Simulation summary

| Crystal | Space group | System | Method | Result | observed |
|---|---|---|---|---|---|
| W5Ta2Mo2 | Immm | - | DFT (PBEsol) | volume 16 Å³ per atom | - |
| delafossite AgAlO2 | R-3m | W substituting for Al, 1 in 7 | DFT (PBEsol) | calculated widest gap near the Fermi level 0.931 eV; calculated gap between filled and empty levels 0.000 eV | undoped AgAlO2 (R-3m): optical gap = 3.6 eV (powder, diffuse reflectance) |